First-principles data

M'-yttrium tantalate (space group P2/c), (010) slab, 5.4 Å thick layer | DFT (PBEsol) | IP 7.69 eV
sphalerite zinc telluride, (110) slab, 8.6 Å thick layer | SCAN | IP 5.35 eV [lab value: ionisation energy 5.75 eV ((110) face)]
Ga2AlAs2Sb (space group Cm), (010) slab, 6.3 Å thick layer | HSE06 hybrid DFT | IP 5.38 eV
indium arsenide, slab cut parallel to the (110) plane, ~9 Å thick, outermost As replaced by Sb | r2SCAN+D4 | IP 4.66 eV
Si (space group Ia-3), (001) surface, 13.3 Å film, hydrogen-capped | r2SCAN meta-GGA | IP 4.38 eV
GeSb2STe3, two-dimensional crystal | revTPSS (remark: doubtful) | IP 4.92 eV
2H ε-gallium selenide, two-dimensional crystal, 3 layers thick | PBE+D3(BJ) | IP 5.31 eV [lab value: GaSe (P-6m2): ionisation energy 5.4 eV (ultraviolet photoemission in ultrahigh vacuum)]
ordered SnS1.5Se0.5 (space group Imm2), (110) slab, 5.2 Å thick layer | PW91 | IP 5.50 eV
1T-HfS2 (space group P-3m1), sheet, 3 layers | vdW-DF-cx | IP 6.25 eV
magnesium metavanadate (space group C2/m), (110) slab, 12.7 Å thick layer | DFT (PBE) | IP 7.26 eV
scrutinyite-type tin dioxide, (001) slab, 10.5 Å thick layer | LAK | IP 7.59 eV [lab value: SnO2 (P42/mnm): ionisation energy 8.6 eV]
MgZn2S3 (space group P3m1), (11-20) slab, 7.7 Å thick layer | PW91 | IP 6.18 eV
lead selenide, slab cut parallel to the (001) plane, ~9 Å thick | revPBE | IP 4.39 eV
ZrNCl (space group R-3m), sheet, 1 layer | r2SCAN meta-GGA | IP 6.94 eV
Cs3BrI2 (space group P4/mmm), (110) slab, 12.5 Å thick layer | DFT-LDA | IP 5.26 eV
ordered Ge0.75Si0.25 (space group R3m), (11-20) slab, 6.0 Å thick hydrogen-passivated film | DFT-LDA | IP 4.75 eV
wurtzite indium nitride, (11-20) slab, 3.5 Å thick layer | DFT (PBE) | IP 5.56 eV
Sn3SSe5 (space group R3), two-dimensional crystal, thickness 1 layer | HSE06@PBE (remark: doubtful) | IP 6.47 eV
stishovite (SiO2) (space group P42/mnm), (001) surface, 5.4 Å film | DFT (PBE) | IP 8.01 eV [lab value: SiO2 (amorphous): ionisation energy 9.4 eV]
monoclinic lithium zirconate (space group C2/c), (010) slab, 13.6 Å thick layer | DFT (PBE) | IP 5.38 eV
ordered Mg0.5Zn0.5O (space group Cm), (010) slab, 8.2 Å thick layer | DFT-LDA | IP 5.93 eV
ordered Sc0.8In0.2N (space group I4/m), (001) slab, 6.8 Å thick layer | DFT (PBEsol) | IP 3.99 eV
Pb2SSe (space group P4/nmm), (100) surface, 4.2 Å film | r2SCAN meta-GGA | IP 4.97 eV
ordered Ga0.5Al0.5N (space group R-3m), (11-20) slab, 8.9 Å thick layer | DFT (PBE) | IP 4.72 eV
LiNbO3-type zinc metagermanate, (11-20) slab, 10.2 Å thick layer | PBE+D3 | IP 7.01 eV
ordered Ge0.25Si0.75 (space group P2/m), (001) slab, 6.7 Å thick hydrogen-passivated film | PBE0@PBE | IP 5.33 eV
Bi2InSbTe6 (space group Pm), two-dimensional crystal, thickness 1 layer | PBE+D3(BJ) (remark: doubtful) | IP 5.25 eV
cuprite (cuprous oxide), (111) slab, 7.3 Å thick layer | DFT (PBEsol) | IP 4.89 eV [lab value: ionisation energy 5.54 eV (cuprite, simple cubic, (111) face, 300 K, photoemission with 6 eV laser light)]
ZrSn2Se3S3, sheet | r2SCAN meta-GGA (remark: doubtful) | IP 6.52 eV
perovskite barium zirconium sulfide (space group Pnma), (001) slab, 3.5 Å thick layer | DFT (PBEsol) | IP 4.72 eV
NaAlGe (space group P4/nmm), (100) slab, 4.2 Å thick layer | DFT (PBEsol) | IP 3.14 eV
tungsten ditelluride, two-dimensional crystal | HSEsol | IP 5.12 eV